Calculated properties

compound & symmetry & theory & cell volume per atom [A^3/atom] & experiment \\
\hline
PdBrCl & #2 & r2SCAN+rVV10 & 25 & - \\
trigonal yttrium oxyfluoride & - & r2SCAN meta-GGA & 13 & volume 13.10 Å³/atom (diffraction) \\